First-principles data

Compound	Space group	Case	Theory	Result	observed
SnTi3O8	Cmmm	-	PBE0, of the electrons alone, at long wavelengths	refractive index n 2.310; n_max − n_min 0.206	-
InSe2	C2/m	-	HSE06+D3	theoretical bandgap energy 0.91 eV	-
Gd3Cu4P4O2	I4/mmm	-	r2SCAN+U	modulus of elasticity in shear 51 GPa; Young's modulus of elasticity 132 GPa	-
ordered AgGaTe1.5Se0.5	C2	-	DFT (r2SCAN)	clamped-ion permittivity ε∞ computed with the r2SCAN functional 9.43	-
Ti8C4N3	C2/m	-	DFT (r2SCAN)	hyperbolic bandwidth 0.00 eV; chroma C* 8; perceptual lightness L* 72; a* 4; b* 7; minimum principal-axis plasma energy ħω_p,min 3.40 eV	-
potassium strontium vanadate	P2_12_12_1	-	r2SCAN+rVV10	ΔHf -2.93 eV/atom	-
GaZnAgSe3	Cc	-	DFT (r2SCAN)	bulk elastic modulus 59 GPa	-
BWO	C2/m	-	hybrid DFT (HSE06)	ΔHf -1.62 eV/atom	Bi2WO6 (Pca21): formation enthalpy -1441 kJ/mol (oxide-melt solution calorimetry)
SrMo2O12As2	P2_1/c	-	DD-RSH-CAM with spin-orbit coupling	theoretical bandgap energy 6.16 eV	-
Ni2LaP2	I4/mmm	-	PBEsol, quasi-harmonic to first order	direction-averaged linear CTE at 300 K from PBEsol 14.9 ×10⁻⁶ K⁻¹; mean linear CTE (300–1000 K, PBEsol) 15.9 ×10⁻⁶ K⁻¹; average Grüneisen parameter at 300 K (PBEsol) 2.232; αV BT (300 K, PBEsol) 5.72 MPa/K	-
Ti4Hg2ON	P-3m1	-	Ziman's formula (on r2SCAN's electron-phonon coupling, with PBEsol's spin-orbit correction)	temperature coefficient of the phonon-limited resistivity at 300 K 0.398 % per K	-
Ti2AlO5	Cmcm	-	HSEsol	magnetization M 0.00 Bohr magnetons per atom	-
rock-salt titanium monocarbide	Fm-3m	-	r2SCAN+rVV10	crystallographic density Dx 4.93 g/cm³; energy relative to competing phases -54 meV per atom; E_coh 7.33 eV/atom; Fermi-level density of states 0.12 per eV per atom	density 4.93 g/cm³ (face-centred cubic, 298 K), cohesive energy 7.15 eV per atom (NaCl type)
smirnite (Bi2O5Te)	-	-	DFT (r2SCAN)	ΔHf -1.27 eV/atom	-
Nb2Sn2O7	C2/m	-	DFT (r2SCAN)	mean screening shift of the O 1s core level 1.01 eV	-
layered perovskite rubidium lanthanum tantalate	-	-	hybrid DFT (HSE06)	atomic volume 15.4 Å³/atom	-
Ti2Sc2O7	C2/m	-	hybrid DFT (HSE06)	atomic volume 13.0 Å³/atom	-
MnCo8	I4/mmm	-	DFT (r2SCAN)	magnetization M 2.00 Bohr magnetons per atom	-
Y4NiMn3O12	P-1	-	r2SCAN+U, at 300 K with vibrations	finite-temperature volume V at 300 K (r²SCAN+U, vibrations included) 11.21 Å³/atom	-
Al3ZnYLa	R3m	-	DFT (r2SCAN)	atomic volume 20.9 Å³/atom	-
CeNiGa	P-62m	-	DFT (r2SCAN)	volumetric elastic modulus 101 GPa; modulus of elasticity in shear 42 GPa; Young's modulus of elasticity 110 GPa	-
In2C3N6	R-3c	-	hybrid DFT (HSE06)	theoretical bandgap energy 3.38 eV	-
Zr3GeO8	I-42m	-	HSE06, on the structure from r2SCANh	optical dielectric constant ε∞ calculated with HSE06 4.49	-
PbLa3C	Pm-3m	-	PBEsol, Reuss's bound at 300 K	BR (300 K, PBEsol) 62.9 GPa	-
R-niobium(V) oxide	-	(100) face	DFT (r2SCAN)	surface energy σ 0.82 J m-2	-
NaSr2Au4	R-3m	-	DFT (r2SCAN)	crystallographic density Dx 9.29 g/cm³; E_coh 3.28 eV/atom; Fermi-level density of states 0.41 per eV per atom	-
YCu2Ge2	I4/mmm	-	r2SCAN+rVV10	atomic volume 16.5 Å³/atom	-
silicon monotelluride	Cmc2_1	-	vdW-DF-cx	ΔHf 0.03 eV/atom	-
HoMnAl	Imma	-	r2SCAN+DMFT at 600 K with a fixed double counting, paramagnetic, with an assumed rate for phonons	ρ_DMFT(600 K) 149 micro-ohm cm; thermopower at 600 K from DMFT 0.3 uV/K	-
anticotunnite magnesium silicide	-	-	phonons alone in r2SCAN, at 300 K	electron MFP at 300 K (r²SCAN, incl. SOC correction if any) 10.7 nm; r2SCAN electron-phonon resistivity at 300 K, SOC-corrected where applicable 59.57 micro-ohm cm	-
Ge2SiAs3	P-3m1	-	r2SCAN+rVV10	bulk elastic modulus 89 GPa	-
SrZnAsF	P4/nmm	-	r2SCAN+rVV10	r2SCAN Boltzmann-transport lattice thermal conductivity κl along the best-conducting direction at 300 K 5.42 W/mK; gain in phonon thermal conductivity at 300 K on removing isotope scattering (r2SCAN with a dispersion correction) 0.64 %	-